Simulation summary

C2N2S2Se [Pnma] by DD-RSH-CAM => calculated smallest direct gap 4.686 eV
Ga5P3As2 [C2], +3.38% shear strain between [010] and [001] by M05-2X => calculated smallest direct gap 4.402 eV [observed: GaP0.6As0.4 (alloy, F-43m): smallest direct gap 2.16 eV (polycrystal, 1e+17 carriers per cm³, 300 K, electroreflectance)]
LaAgSeSO8 [P3m1] by LDA => calculated smallest direct gap 2.584 eV
BaCu2S2 [I4/mmm], +3.6% shear strain between [001] and [100] by LDA => calculated smallest direct gap 0.349 eV [observed: unstrained BaCu2S2 (α, Pnma): band gap 2.3 eV]
BaSrCa2Se8 [P422] by PBEsol+D3(BJ) => calculated smallest direct gap 1.139 eV
MgZn3S2Te2 [R3m], at the lattice parameters of CdZn3S2Te2 by r2SCAN => calculated smallest direct gap 0.921 eV
SrGeN2O8 [C2/m] by HSE06 => calculated smallest direct gap 4.735 eV
rutile MgF2 [P42/mnm], +3% biaxial strain in the (110) plane, other dimensions held by QSGW => calculated smallest direct gap 13.39 eV [observed: unstrained MgF2 (P42/mnm): band gap 12.2 eV]
CdBiAsO5 [P-1], biaxial ε∥ = -3%, (001) plane by SG4 => calculated smallest direct gap 3.251 eV
Mg2PN3 [Cmc21], +1.2% uniaxial strain parallel to [010] by HSE06 => calculated smallest direct gap 5.800 eV, energy relative to the unstrained cell 1.034 meV/atom, uniaxial stress, positive in tension 2.679 GPa
Ag3AsS4 (silver thioarsenate) [Pmn21] by r2SCAN => calculated smallest direct gap 0.866 eV
BiInS3 [R3m], at the lattice parameters of BiInSe3 by HSE06+D3 => calculated smallest direct gap 1.983 eV [observed: BiInS3 (Pnma): band gap 1.3 eV (film, 500 nm, optical absorption)]
RbNa2Au3BiP [R3m] by ωB97X => calculated smallest direct gap 4.704 eV
Ag3GeF7 [R3m], +3% uniaxial strain parallel to [11-20] by BLYP+D3(BJ) => calculated smallest direct gap 0.790 eV
Cs3TlF4 [R3m] by HSE06 => calculated smallest direct gap 5.827 eV, hole mass (harmonic mean over directions) 1.209 m_e
C2N2Se [Cmce], at 4 GPa by HSE06+D3(BJ) => calculated smallest direct gap 4.323 eV
In6AlGaAs8 [Amm2] by HSE06 => calculated smallest direct gap 0.763 eV
Hf2SnS2Se4 [P3m1], at 3 GPa by r2SCANh => calculated smallest direct gap 2.094 eV
LaF3 (lanthanum trifluoride) [P63/mmc], -2% uniaxial strain parallel to [0001] by r2SCAN (remark: doubtful: the pseudopotential, basis or grid may have caused an error) => calculated smallest direct gap 8.599 eV [observed: unstrained LaF3 (P-3c1): optical gap 10.1 eV (295 K, synchrotron VUV absorption edge)]
Ni2Se3 [Cmcm] by HSE06 => calculated smallest direct gap 1.464 eV, median energy of the optical transitions 3.402 eV
Pb4SnSe3Te2 [I4mm], biaxial ε∥ = -1%, (001) plane by HSE06 => calculated smallest direct gap 0.633 eV, energy relative to the unstrained cell 1.882 meV/atom, mean in-plane stress, positive in tension -1.341 GPa
Cd4HgS4Te [Cm], +1.6% biaxial (001) strain at constant perpendicular cell length by r2SCAN => calculated smallest direct gap 0.522 eV
C17H22B10 [P-1], at 0.5 GPa by rev-vdW-DF2 => calculated smallest direct gap 2.075 eV
Ba3ZnSe4 [R-3c], +1.6% uniaxial strain parallel to [0001] by HSE06 => calculated smallest direct gap 2.764 eV, median energy of the optical transitions 6.500 eV